Formula; Space group; Functional; Result; experimental value
Ba2InSe5Sm; Cmc21; HSEsol; "lattice parameter along the a axis 4.269 angstrom; unit cell dimension b 18.792 angstrom; unit-cell edge length c 13.236 angstrom"; a = 4.287, b = 18.805, c = 13.25 Å (153 K, diffraction, on the paper's own axes)
spinel FeCr2S4; Fd-3m; B3LYP; lattice parameter along the a axis 10.170 angstrom; a = 9.966 Å (daubreeite, spinel type, 298 K, X-ray diffraction)
columbite nickel(II) niobate; -; revPBE; "lattice parameter along the a axis 14.234 angstrom; unit cell dimension b 5.801 angstrom; unit-cell edge length c 5.078 angstrom"; a = 14.032, b = 5.687, c = 5.033 Å (diffraction, on the paper's own axes)
HgSb4S8; C2/c; r²SCAN; "lattice parameter along the a axis 22.127 angstrom; unit cell dimension b 4.030 angstrom; unit-cell edge length c 30.530 angstrom; β 103.90 °"; -
ZrIrSn; P-62c; revPBE; "lattice parameter along the a axis 7.421 angstrom; unit-cell edge length c 7.440 angstrom"; a = 7.321, c = 7.322 Å (single crystal, single-crystal X-ray diffraction)
A15 GeV3; -; RPBE; lattice parameter along the a axis 4.799 angstrom; a = 4.77 Å (A15)
θ-copper dialuminide; -; revPBE+D3; "lattice parameter along the a axis 5.923 angstrom; unit-cell edge length c 4.765 angstrom"; a = 6.064, c = 4.888 Å (C16 type)
pseudowollastonite-type strontium metasilicate; -; vdW-DF-cx; "lattice parameter along the a axis 12.319 angstrom; unit cell dimension b 7.136 angstrom; unit-cell edge length c 10.907 angstrom; β 111.55 °"; a = 12.305, b = 7.129, c = 10.861 Å (single crystal, single-crystal diffraction, on the paper's own axes)